DFT results

At the HISS level, triclinic MoN2F4 (P-1) (ε_[100] = +0.8%, uniaxial) shows a magnetic moment per atom of 0.29 μB/atom.
According to LDA, monoclinic Rh2CoNi (C2/m) has a magnetic moment per atom of 0.71 μB/atom.
According to LDA+SOC, L12 MnPt3 (Pm-3m) has a magnetic moment per atom of 1.02 μB/atom. In experiments on it, the saturation moment per atom is 1.03 μB (Cu3Au type, 77 K).
At the LAK level, tetragonal VAu (P4/nmm) shows a magnetic moment per atom of 0.50 μB/atom.
At the OFR2 level, triclinic MnCr2S4 (P-1) shows a magnetic moment per atom of 0.00 μB/atom. When MnCr2S4 (Fd-3m) is measured, the saturation moment per atom is 0.1857 μB (powder, 4.2 K, magnetisation).
According to r2SCAN, tetragonal NiPt5Fe2 (I4/mmm) has a magnetic moment per atom of 1.24 μB/atom.
According to PBEsol, tetragonal Fe2CoPtNi2 (P4mm) (-0.8% biaxial strain parallel to (110)) has a magnetic moment per atom of 1.43 μB/atom.
According to PBEsol+SOC, tetragonal CoAgNi4Ga2 (I4/mmm) has a magnetic moment per atom of 0.24 μB/atom.